- Sr3TiO5 (No. 140): MACE-MPA-0 (machine-learned potential) enthalpy of formation -3.08 eV atom⁻¹
- Cs2LiGaH4F2 (C2/m), +1% uniaxial strain along [001]: PET-MAD-S 1.6 (machine-learned potential) average volume per atom 16.8 Å³ per atom
- TaMoN2 (P3m1), +0.5% uniaxial strain along [0001]: r2SCAN meta-GGA average DOS within approximately ±0.2 eV of the Fermi level 0.312 states/eV per atom
- In2AlPAs2 (No. 8), uniaxially strained by +0.8% along [010]: DFT-LDA average electron effective mass 0.05 m_0
- calcium hafnate (No. 221), cell parameters taken from CaTiO3: GW (G0W0 from PBE) calculated direct gap Eg,dir 5.862 eV
- alpha-tin (No. 227): GGA-PBEsol average volume per atom 34.7 Å³ per atom [measured: volume 34.19 Å³/atom (diffraction)]
- ordered Ge0.125Si0.875C (No. 156): GGA-PBE enthalpy of formation -0.18 eV atom⁻¹
- SrTaNO2 (No. 40): GGA-PBEsol relative total energy (I4/mcm phase taken as zero) -39.69 meV atom⁻¹
- CoCu (No. 221), cell parameters taken from CoPd: GGA-PBE average DOS within approximately ±0.2 eV of the Fermi level 1.299 states/eV per atom, mean Fermi velocity ⟨vF⟩ 2.541 10⁵ m/s, electron spin polarization in an energy window around EF -73.90 %, maximum local spin moment 1.756 μ_B
- MgTiO3 (Pm-3m): GGA-PBE lowest optical-branch frequency at the BZ center (negative for an imaginary mode) -249.8 1/cm, average ε∞ 6.417, orientationally averaged refractive index in the long-wavelength limit 2.533, optical anisotropy Δn (ne − no) 0.000 [measured: MgTiO3 (geikielite (hexagonal), R-3): refractive index 2.19 (mean index)]
- ScVSiGe (Pmc21), -2.4% biaxial strain in the (100) plane: GGA-PBEsol (remark: doubtful) average DOS within approximately ±0.2 eV of the Fermi level 0.362 states/eV per atom
- tungsten mononitride (No. 194): DFT-LDA average DOS within approximately ±0.2 eV of the Fermi level 0.313 states/eV per atom
- TiTa (No. 65), uniaxially strained by +1.5% along [100]: GGA-PBEsol longest center-to-vertex distance in the Ta coordination polyhedron 2.809 Å, mean strain normal to the load axis -0.614 %
- NaAgClBr (R3m), +1.5% biaxial strain in the (0001) plane: PET-OMat-S (machine-learned potential) total energy per atom referenced to zero strain 1.373 meV atom⁻¹, average in-plane stress (tensile positive) 0.588 GPa
- LaFeTlO4 (Cmme): r2SCAN meta-GGA maximum local spin moment 3.810 μ_B
- Ta6GaPb (Pm-3): GGA-PBE lattice constant a 5.291 Å, density 15.28 g cm⁻³, avg. NN distance rNN 2.695 Å
- In3Al2GaSe4Te2, sheet, +1.5% uniaxial strain along a shortest lattice vector: PET-MAD-S 1.6 (machine-learned potential) total energy per atom referenced to zero strain 1.375 meV atom⁻¹, 2D uniaxial stress σ (positive in tension) 0.815 N/m
- InGa2Sb3 (No. 119), (100) biaxial strain, ε = +2.4%: r2SCAN meta-GGA lowest optical-branch frequency at the BZ center (negative for an imaginary mode) 44.44 1/cm
- ordered MoS1.5Te0.5 (No. 156): HSE06@PBE calculated direct gap Eg,dir 1.494 eV
- tantalum pentoxide (No. 65), (010) biaxial strain, ε = -1.5%: GGA-PBEsol (remark: doubtful) average electron effective mass 0.38 m_0
- tetragonal potassium bifluoride, +1.5% strain along the [100] axis, no transverse cell relaxation: HSE06@PBE calculated direct gap Eg,dir 9.059 eV
- SnHfSi2O8 (Imm2), -0.8% biaxial strain in the (001) plane: r2SCAN meta-GGA average electron effective mass 0.36 m_0
- ordered In0.5Ga0.5Bi (No. 156): r2SCAN meta-GGA average DOS within approximately ±0.2 eV of the Fermi level 0.056 states/eV per atom
- cadmium chloride, isolated sheet, under an in-plane biaxial strain of +1.6%: GGA-PBEsol avg. NN distance rNN 2.642 Å, vertical height h between the lowest and highest atoms 2.810 Å, minimum distance from Cl to its nearest neighbors 2.642 Å, longest center-to-vertex distance in the Cl coordination polyhedron 2.642 Å